Calculated properties

formula & space group & case & functional & remark & result & experiment \\
\hline
Al4 C4 Si1 & P6_3mc & +3% axial strain in the [1-100] direction & r²SCAN & - & calculated smallest direct gap 2.012 eV & unstrained Al4 C4 Si1 (hexagonal wurtzite-type Al4 C4 Si1, P63mc): smallest direct gap = 3.2 eV (phase modulated spectroscopic ellipsometry) \\
Au5 Cr2 Ir1 & I4/mmm & - & OFR2 & - & formation enthalpy 0.10 eV/atom & - \\
N2 Nb1 Ti1 Zr2 & Amm2 & at the lattice parameters of HfZr2TiN2 & PBEsol & - & calculated bandgap energy 0.00 eV & - \\
Ag1 Pt1 Sc2 & P4/mmm & - & HSE06 & - & formation enthalpy -0.86 eV/atom & - \\
Ba1 Cu2 Ga2 Sr1 & P-3m1 & at the lattice parameters of BaSrPd2Ga2 & r²SCAN & - & density of electronic states g(E) within roughly 0.2 eV on either side of the Fermi level 0.920 states/eV per atom; isotropically averaged Drude plasma energy 4.675 eV; in-plane Drude plasma frequency 5.209 eV; orientation-averaged ρλ product 13.09 10⁻¹⁶ Ω m²; basal-plane ρλ 11.24 10⁻¹⁶ Ω m²; product of resistivity and electron mean free path along the c direction 19.54 10⁻¹⁶ Ω m² & - \\
Al2 S1 Se3 Zn1 & Cm & - & LDA+U & - & CBM effective mass 0.38 m0 & - \\
Br2 Cs2 O1 Rb2 & I4/mmm & - & LDA & - & calculated bandgap energy 0.77 eV & - \\
ZrTiGe2Sb2 & P4mm & - & PBEsol & - & resistivity ρ at 300 K 22.2 uOhm cm & - \\
Hf1 Te6 Ti1 & Pm & - & HSE12s+SOC & - & calculated bandgap energy 0.00 eV & - \\
Y2N & I41/amd & - & r²SCAN & - & a-axis lattice constant 4.833 angstrom; unit-cell parameter c 10.69 angstrom; ρ_calc 5.100 g cm⁻³; mean nearest-neighbour distance 2.426 angstrom & - \\
K2 Na1 O4 Sb1 & I-4 & - & r²SCAN & doubtful & hole effective mass (harmonic mean over directions) 7.709 m0 & - \\
Cr1 Hf4 & I4/m & at the lattice parameters of Hf4W & PBEsol & - & lowest ω_opt(Γ) (< 0 if imaginary) 31.90 cm^-1 & - \\